Q: What does DFT-LDA give for the (11-20) face of Li2BaSrSb2 [P-3m1, #164] (12.1-Å-thick slab)?
A: The CBM depth below vacuum is 2.84 eV.

Q: What does r2SCAN meta-GGA give for the (1 1 0) face of TaPtZn2 [P4mm, #99] (8.0-Å-thick slab)?
A: The E_vac − EF is 4.54 eV.

Task: estimate the r2SCAN meta-GGA result for Be2Hg8Se6Te3S [C2, #5].
Answer: theoretical density 7.394 g/cm3, mean distance to the closest neighbouring atom 2.569 angstrom, unit-cell parameter a 6.014 angstrom, lattice parameter b 31.19 angstrom, length of lattice vector c 6.014 angstrom and β (conventional cell) 90.58 °

Q: What does GGA-PBEsol give for the (10-10) face of Ir2Rh [P-3m1, #164] (9.3-Å-thick slab)?
A: The electronic density of states near the Fermi level (within about 0.2 eV) is 1.254 states/eV per atom.

Task: estimate the GGA-PBEsol result for a neutral Ge interstitial in Ba2Ag4Sn3Ge [P-4m2] (30-atom cell).
Answer: greatest distance moved by any host atom 1.298 angstrom

Task: estimate the r2SCAN+SOC result for a neutral Pt vacancy (next to 4 Pd, 6 Pt and 2 Zn) in Pt5Pd2Zn [C2/m] (32-atom cell, from the pure elements) (remark: doubtful: it includes the strain energy of another functional's geometry).
Answer: E_form 1.40 eV

Task: estimate the r2SCAN+D4 result for the (0 1 0) face of ZnInNO [Pmc21, #26] (11.6-Å-thick slab).
Answer: calculated lowest direct band-gap energy E_dir 0.560 eV

Q: What does GGA-PBEsol give for InGa2Al3Sb2P4 [P1, #1] (remark: doubtful)?
A: The CBM effective mass is 0.27 m_e.

Q: What does r2SCAN meta-GGA give for In3Ga5N4As4 [P3m1, #156]?
A: The heat of formation is -0.04 eV/atom.

Q: What does HSE06 hybrid DFT give for TaMo7Ga4C4 [C2/m] (close pair) (remark: doubtful: it includes the strain energy of another functional's geometry)?
A: The pair interaction energy (negative = attractive) is -0.012 eV.

Task: estimate the r2SCAN meta-GGA result for W substituting for Hf in Hf2NbMo3 [R-3m] (1 in 8).
Answer: unit-cell parameter a 5.327 angstrom, length of lattice vector c 13.27 angstrom, mean dopant-site bond length (CN = 16) 3.157 angstrom and change in average atomic volume -1.249 %

Task: estimate the HSE06 hybrid DFT result for the (1 1 0) face of HfCoNiGa [F-43m, #216] (4.2-Å-thick slab).
Answer: E_vac − EF 3.93 eV

Q: What does rVV10 give for the (1 0 0) face of BaIrCu [C2/m, #12] (10.6-Å-thick slab)?
A: The electronic density of states near the Fermi level (within about 0.2 eV) is 0.574 states/eV per atom.

Task: estimate the r2SCAN+SOC result for a neutral Nb-on-Pd antisite (site 1 of 5) in NbPd14Al [P4/mmm] (32-atom cell, from the pure elements) (remark: doubtful: it includes the strain energy of another functional's geometry).
Answer: E_form -2.17 eV

Q: What does GGA-PBEsol give for the point defect Nb(W) (next to 3 Mo, 4 Ta and 7 W) in Ta2W4Mo [R-3m, #166] (on 1 of 16 sublattice sites)?
A: The energy of substitution is 0.08 eV.

Task: estimate the MACE-MPA-0 (machine-learned potential) result for CaRuO3 [P6322, #182].
Answer: cell volume per atom 13.5 Å³/atom
When CaRuO3 (Pnma) is measured, the volume is 11.29 Å³/atom (diffraction).

Q: What does r2SCAN meta-GGA give for Ca3Pt2Ga9 [C2/m, #12]?
A: The unit-cell parameter a is 13.16 angstrom, the lattice parameter b is 9.914 angstrom and the length of lattice vector c is 4.255 angstrom.

Task: estimate the DFT-LDA result for the (10-11) surface of MgCrO3 [R-3] (8.2 Å film).
Answer: magnetic moment 0.40 μB/atom

Q: What does mBEEF give for the neutral point defect V(Pt) (site 1 of 5) in Mg3Pt12Bi [P4/mmm, #123] (periodic cell with 32 atoms)?
A: The electronic density of states near the Fermi level (within about 0.4 eV) is 0.672 states/eV per atom.

Task: estimate the r2SCAN meta-GGA result for Cu2PbS2Se [Cm, #8].
Answer: cell volume per atom 22.1 Å³/atom

Task: estimate the r2SCAN+rVV10 result for the neutral point defect Au(Zn) in Zr3RhNiAuZn3 [P3, #143] (periodic cell with 27 atoms).
Answer: electronic density of states near the Fermi level (within about 0.4 eV) 0.624 states/eV per atom

Task: estimate the PBEsol+SOC result for GdCu2Si2 [I4/mmm, #139].
Answer: magnetic moment 1.39 μB/atom

Task: estimate the r2SCAN meta-GGA result for MnFe5PtCo [Amm2].
Answer: cell volume per atom 12.4 Å³/atom

Q: What does HSE06 hybrid DFT give for the point defect Ru(Fe) in FeIr2 [P-3m1, #164] (on 1 of 9 sublattice sites)?
A: The energy of substitution is 0.19 eV.

Task: estimate the r2SCAN meta-GGA result for the (1 0 0) face of LaRhPdSbAs [P4/nmm, #129] (13.4-Å-thick slab).
Answer: electronic density of states near the Fermi level (within about 0.2 eV) 0.514 states/eV per atom

Q: What does GGA-PBEsol give for the (11-20) surface of FeCo2Ni4 [R3m] (6.1 Å film)?
A: The electronic density of states near the Fermi level (within about 0.2 eV) is 1.174 states/eV per atom, the spin polarization around the Fermi energy is -73.72 % and the largest atomic spin magnetic moment is 2.971 μ_B.

Q: What does r2SCAN+SOC give for the (1 1 0) face of ScZrN2 [P4/mmm, #123] (6.8-Å-thick slab)?
A: The E_vac − EF is 2.05 eV.

Q: What does r2SCAN+D3(BJ) give for the point defect Se(Si) (site 1 of 2) in β-B3Si (on 1 of 16 sublattice sites)?
A: The energy of substitution is 0.41 eV.

Task: estimate the HSE06 hybrid DFT result for CaMg11Pd [C2/m].
Answer: electronic density of states near the Fermi level (within about 0.4 eV) 0.417 states/eV per atom

Task: estimate the PET-OMAD-S (machine-learned potential) result for InGa3Al3N7 [Cm, #8].
Answer: polycrystalline longitudinal sound velocity 7.642 km/s, aggregate shear-wave velocity VS 4.252 km/s and Debye temperature from elastic constants 624.5 K

Q: What does EAM (force field) give for the (1 0 0) face of Fe7Ni3 [C2/m, #12] (12.6-Å-thick slab)?
A: The surface energy γ is 1.80 J m-2.

Task: estimate the BEEF-vdW result for Ni5Cu7 [P3m1, #156].
Answer: electronic density of states near the Fermi level (within about 0.4 eV) 0.888 states/eV per atom, spin polarization around the Fermi energy -38.05 % and largest atomic spin magnetic moment 0.463 μ_B